DFT results

cubic NiSb [Fm-3m, #225]; PBE; volume 18 Å³/atom; vs measured: NiSb (P63/mmc): volume 17.28 Å³/atom (diffraction)
hexagonal NbFe<sub>6</sub>Sn<sub>6</sub> [P6/mmm, #191]; vdW-DF-cx (remark: doubtful: it includes the strain energy of another functional's geometry); formation energy 0.1 eV/atom
monoclinic FeCo<sub>4</sub> [C2/m, #12], under uniaxial strain of +2% in the [100] direction; optB88-vdW; net magnetic moment 1.8 μB/atom; vs measured: unstrained Fe0.2Co0.8 (alloy): saturation moment per atom 1.95 μB
trigonal Ti<sub>3</sub>SiGe<sub>4</sub> [P3m1, #156], lattice fixed to that of Sn<sub>3</sub>SiGe<sub>4</sub>; PBE (remark: doubtful); largest spin moment on one atom 1.247 μB
layered hexagonal AlN [P63/mmc]; PBE; lattice constant a 3.315 Å; lattice constant c 4.174 Å; density 3.426 g/cm³; mean distance to the nearest neighbour 1.914 Å; vs measured: AlN (wurtzite, P63mc): density 3.2 g/cm³ (technical-grade ceramic, approximate guide value)
ZnSnO2 [Pmm2], at 4 GPa; PBE+D3(BJ); longest distance from Sn to its first shell of neighbours 2.256 Å; change in volume -11.30 %
orthorhombic ordered Na<sub>0.5</sub>Li<sub>0.5</sub>BF<sub>4</sub> [Amm2, #38], biaxial ε<sub>∥</sub> = -0.5%, (010) plane; PBEsol (remark: doubtful); hole mass (harmonic mean over directions) 6.088 m_e
YSc5N6 [P-3m1]; PET-OMAD-S (machine-learned potential); elastic constant C44 157.3 GPa
Cu2CdSnSe4 [P-3m1], at 5 GPa; PBE+D3(BJ) (remark: doubtful); density of states at the Fermi level 0.561 states/eV per atom
trigonal SnGeSi [P3m1, #156], under uniaxial strain of -1% in the [11-20] direction; PET-OMAD-S (machine-learned potential); energy relative to the unstrained cell 0.689 meV/atom; uniaxial stress, positive in tension -0.858 GPa
TiTaAl2 [C2/m]; r2SCAN; density of states within about 0.4 eV of the Fermi level 0.569 states/eV per atom
rhombohedral Y<sub>2</sub>PtSnO<sub>6</sub> [R-3, #148]; PBE; density of states within about 0.2 eV of the Fermi level 0.550 states/eV per atom
Sr2HfZrO6 [P4/mbm], +1.2% biaxial strain in the (001) plane; PBE; lattice constant a 5.866 Å; lattice constant c 8.315 Å; density 6.278 g/cm³; mean distance to the nearest neighbour 2.205 Å; shortest distance from Hf to its first shell of neighbours 2.068 Å; longest distance from Hf to its first shell of neighbours 2.110 Å
monoclinic ordered NiSi<sub>0.25</sub>Ge<sub>0.75</sub> [Pm, #6]; r2SCAN (remark: doubtful: it includes the strain energy of another functional's geometry); formation energy -0.3 eV/atom
CoAuIn4 [R-3m], +1.2% biaxial strain in the (10-10) plane; CHGNet 0.3.0 (machine-learned potential) (remark: doubtful: it relaxed to a cell whose proportions differ from the given one's by over 8%); volume 22 Å³/atom
tetragonal BiCo<sub>6</sub>InN<sub>2</sub> [P4/mmm, #123]; r2SCAN; density of states within about 0.2 eV of the Fermi level 0.545 states/eV per atom; spin polarisation near the Fermi level -61.10 %; largest spin moment on one atom 1.218 μB
cubic NiFe [Pm-3m, #221], P = 7.5 GPa; PBE; lattice constant a 2.820 Å; density 8.480 g/cm³; mean distance to the nearest neighbour 2.442 Å; vs measured: NiFe (tetrataenite, P4/mmm) at ambient pressure: density 8.28 g/cm³
monoclinic IrPt<sub>2</sub>PdSi<sub>4</sub> [Pm, #6], biaxial ε<sub>∥</sub> = +2%, (001) plane; SevenNet-0 (machine-learned potential); volume 15 Å³/atom
MgAl2ZrO6 [R32]; LDA; volume 9 Å³/atom
rhombohedral ordered ZnSn<sub>0.5</sub>Si<sub>0.5</sub>O<sub>3</sub> [R3, #146]; MACE-MPA-0 (machine-learned potential); lowest optical phonon at the zone centre (negative if imaginary) 95.05 cm⁻¹
Cu2FeSiTe4 [Fmm2], -0.8% biaxial strain in the (001) plane; PBE+U; largest spin moment on one atom 3.526 μB
orthorhombic WVSiN [Pmm2, #25]; LDA (remark: doubtful); calculated band gap 0.0 eV
tetragonal Si<sub>3</sub>GeSn<sub>2</sub> [I-4m2, #119], P = 3 GPa; HSE06@PBE; calculated band gap 0.8 eV
orthorhombic NaBCl<sub>4</sub> [Cmcm, #63]; PBEsol; calculated band gap 5.5 eV